According to GGA-PBEsol, ZrCoGe2Si2 (R3m) has a volume of 16 Å^3/atom.

At the HSE06 hybrid DFT level, CaLa2AlO (P4/mmm) shows an E_f of -1.4 eV atom⁻¹.

At the MACE-MPA-0 (machine-learned potential) level, tetragonal intermetallic WInAl₂ (I4/mmm) shows an E_f of 0.2 eV atom⁻¹.

At the GGA-PBEsol level, trigonal BeMg₃SeTe₃ (P3m1) shows a volume of 29 Å^3/atom.

At the TM level, cubic intermetallic Al₃Y (Pm3̄m) (at the lattice parameters of Mg₃Y) shows an electronic density of states near the Fermi level (within about 0.2 eV) of 0.553 states/eV per atom.

According to PET-OMat-S (machine-learned potential), CrMn2Ni (P4/mmm) has an elastic stiffness coefficient c44 of 81.97 GPa, a Poisson's ratio (Hill) of 0.235, a longitudinal sound velocity v_l (polycrystalline) of 4.198 km/s, a transverse acoustic velocity v_T in polycrystalline form of 2.469 km/s and a Debye temperature from elastic constants of 354.1 K.

According to PET-OMat-S+D3(BJ) (machine-learned potential), tetragonal GaPSe₄ (P4̄2c) (remark: doubtful: it relaxed to a cell whose proportions differ from the given one's by over 8%) has an E_f of -0.2 eV atom⁻¹.

At the r²SCAN+D3(BJ) level, orthorhombic SiSe₂ (Ibam) (P = 2 GPa) shows a volume of 25 Å^3/atom. In experiments on SiSe2 (Ibam) at ambient pressure, the volume is 28.25 Å³/atom (diffraction).

At the PBEsol+SOC level, MoSi2-type Au₂Al shows a frequency of the lowest Γ-point optical mode (negative values denote imaginary frequencies) of 92.91 1/cm.

At the DFT-LDA level, rhombohedral intermetallic MgLaCu₂ (R3̄m) shows a theoretical band gap of 0.0 eV.

At the PET-OMat-S (machine-learned potential) level, cubic ordered PtAl₀.₇₅Ga₀.₂₅ (Im3̄m) shows a bulk modulus B_0 of 177 GPa.

At the optB88-vdW level, hexagonal Li₂Ba₂SbBi (P6̄m2) shows an elastic stiffness coefficient c13 of 18.93 GPa, an elastic stiffness coefficient c33 of 43.57 GPa, an elastic stiffness coefficient c44 of 26.22 GPa, a Poisson's ratio (Hill) of 0.190, a longitudinal sound velocity v_l (polycrystalline) of 3.458 km/s and a transverse acoustic velocity v_T in polycrystalline form of 2.139 km/s.

At the r2SCAN meta-GGA level, rhombohedral strontium scandium oxide Sr₃Sc₄O₉ (R3̄m) shows a CBM effective mass of 0.66 m_e.

According to DFT-LDA, tetragonal AgCuTlInS₄ (I4̄) has an E_f of -0.4 eV atom⁻¹.

According to rVV10, rhombohedral As₂Te₃ has a frequency of the lowest Γ-point optical mode (negative values denote imaginary frequencies) of -45.15 1/cm.

At the PET-MAD-S 1.6 (machine-learned potential) level, rhombohedral scandium indium oxide ScInO₃ (R3̄) shows a bulk modulus B_0 of 183 GPa.